{"formula": "sphalerite (ZnS)", "case": "+3% isotropic strain within the (001) plane", "xc": "DFT-PBEsol", "average volume per atom [Å³ per atom]": 20, "observed": "unstrained ZnS (F-43m): volume 19.78 Å³/atom (diffraction)"}
{"formula": "VB2", "sg": "R-3m", "case": "lattice parameters set to MoB2 values", "xc": "DFT-PBEsol", "average distance from each atom to its closest neighbor [Å]": 1.919, "average V-site bond length (10 nearest neighbors) [Å]": 2.329}
{"formula": "rock salt MgS", "sg": "Fm-3m", "xc": "DFT (LDA)", "ε(0)": 14, "observed": "static permittivity 11 (rock salt)"}
{"formula": "AlB2P2As", "sg": "I-4m2", "case": "+1.5% [001] uniaxial strain, lateral dimensions fixed", "xc": "GW (G0W0 from PBE)", "computed band-gap energy [eV]": 1.1}
{"formula": "L12 PdCu3", "sg": "Pm-3m", "case": "+1.6% biaxial strain parallel to (001), zero out-of-plane strain", "xc": "DFT-PBEsol", "average distance from each atom to its closest neighbor [Å]": 2.604, "shortest Cu nearest-neighbour distance [Å]": 2.604, "maximum distance from Cu to its first-shell neighbors [Å]": 2.625}
{"formula": "HfMoCN", "sg": "P3m1", "xc": "PET-OMAD-S (machine-learned potential)", "bulk modulus [GPa]": 276}
{"formula": "Al4PN3", "sg": "R3m", "xc": "PET-OMat-S (machine-learned potential)", "shear modulus (VRH average) [GPa]": 78.73, "isotropic Young's modulus in the Voigt–Reuss–Hill (VRH) scheme [GPa]": 199.0, "elastic constant C11 [GPa]": 242.2, "elastic constant C12 [GPa]": 68.11, "elastic constant C13 [GPa]": 82.20, "elastic constant C33 [GPa]": 330.8}
{"formula": "Pb2SnSTe2", "sg": "P-3m1", "xc": "PET-OMAD-S (machine-learned potential)", "lowest Γ-point phonon frequency excluding acoustic modes (imaginary reported as negative) [cm⁻¹]": 41.06}
{"formula": "Nb2MoCN2", "sg": "P-6m2", "xc": "DFT-PBEsol", "elastic constant C33 [GPa]": 754.9, "elastic constant C44 [GPa]": 201.5, "directionally averaged bare plasma frequency [eV]": 2.952, "in-plane Drude plasma frequency [eV]": 3.497, "bare c-axis plasma frequency ω_p,c [eV]": 1.302, "direction-averaged ρλ [10⁻¹⁶ Ω m²]": 19.80}
{"formula": "hexagonal La2O3", "xc": "PET-OMAD-S (machine-learned potential)", "remark": "doubtful: it relaxed to a cell whose proportions differ from the given one's by over 8%; without LO-TO splitting", "highest Γ-point phonon frequency [cm⁻¹]": 355, "observed": "highest zone-centre phonon 408 cm⁻¹ (single crystal, Raman spectroscopy)"}
{"formula": "w-BN", "case": "external pressure of 3 GPa", "xc": "PET-MAD-S 1.6 (machine-learned potential)", "average κ_L at 300 K [W/m·K]": 704.1, "lattice contribution to the thermal conductivity normal to the c axis at 300 K [W/m·K]": 713.5, "lattice thermal conductivity in the c direction at 300 K [W/m·K]": 685.4, "lattice thermal conductivity (κ_xx + κ_yy + κ_zz)/3 at 300 K with one isotope per element [W/m·K]": 1250, "observed": "BN (hexagonal (α-BN), P63/mmc) at ambient pressure: thermal conductivity 2.9 W/(m K) (along c); BN (phase not stated) at ambient pressure: thermal conductivity 390 W/(m K) (polycrystal, in the basal plane, 300 K, pyrolytic, 4.4% porosity); BN (zincblende, F-43m) at ambient pressure: thermal conductivity 7.6 W/(cm K) (298 K)"}
{"formula": "rock-salt PbTe", "sg": "Fm-3m", "case": "+1.5% biaxial strain in the (001) plane", "xc": "PET-OMat-S (machine-learned potential)", "average volume per atom [Å³ per atom]": 36, "observed": "unstrained PbTe (Fm-3m): volume 33.36 Å³/atom (120 K, diffraction)"}
{"formula": "β-SiC", "case": "-3.6% isotropic strain within the (001) plane", "xc": "revTPSS", "computed band-gap energy [eV]": 0.8, "observed": "unstrained SiC (3C, F-43m): band gap 2.3 eV (indirect)"}
{"formula": "BaSi", "sg": "Cmcm", "case": "lattice parameters set to SrSi values", "xc": "DFT-PBEsol", "average distance from each atom to its closest neighbor [Å]": 2.831, "average Ba-site bond length (15 nearest neighbors) [Å]": 3.615}
{"formula": "HfMoC", "sg": "P3m1", "xc": "PET-OMat-S (machine-learned potential)", "average volume per atom [Å³ per atom]": 14}
{"formula": "LuAuGe", "sg": "P63mc", "case": "+4.5% biaxial strain parallel to (0001), zero out-of-plane strain", "xc": "DFT-r2SCAN", "electronic density of states near the Fermi level (within about 0.2 eV) [states/eV per atom]": 0.120, "strain energy per atom [meV/atom]": 63.16, "average in-plane normal stress (+ tensile, − compressive) [GPa]": 9.882}